MgIr2Ge2 in Pmmn | DFT-r2SCAN | density ρ 11.26 g/cm3 | average nearest-neighbour interatomic distance 2.521 Å | unit-cell parameter a 3.947 Å | b lattice parameter 4.348 Å | cell parameter along the c axis 9.517 Å | mean distance between the Ge site and its first-shell neighbors 2.762 Å
tetragonal SiGe7 in P-4m2, No. 115, at 4.5 GPa | DFT-r2SCAN | electron effective mass m* 0.26 m_0
hexagonal Al2TeSe in P63mc, No. 186 | rev-vdW-DF2 | calculated energy band gap 0.94 eV
cubic VTaFe4 in F-43m, No. 216 | DFT-r2SCAN (remark: doubtful: two programs disagree under PBEsol) | magnetization M 1.61 μB/atom
orthorhombic Cu2ZnGeTe4 in Aem2, No. 39 | DFT-r2SCAN | V/N 27.4 Å³/atom
chalcopyrite silver aluminum telluride | DFT-PBEsol | V/N 30.0 Å³/atom [experiment: volume 29.31 Å³/atom (diffraction)]
Li2MnGeSe4 in I-42m | PET-OMat-S (machine-learned potential) | V/N 24.2 Å³/atom
AuAs3O6 in P2/m | TM | formation enthalpy -0.69 eV/atom
MnP-type PdSi in Pnma, +2.25% uniaxial strain along [010] | HSE12s | calculated energy band gap 0.00 eV [experiment: unstrained PdSi (B31, Pnma): band gap 0 eV (a metal, no gap)]
trigonal SrMnWO6 in P312, No. 149 | r2SCAN+rVV10 | reciprocal of the direction-averaged inverse hole effective mass 1.828 m_0 | maximum spin magnetic moment on a single atom 2.637 Bohr magnetons
Cs2NaYbF6 in Fm-3m | DFT-r2SCAN (remark: 4f levels left out) | calculated min. direct gap 8.155 eV
monoclinic Lu3ZrRu4 in C2/m, No. 12 | DFT-r2SCAN | V/N 17.9 Å³/atom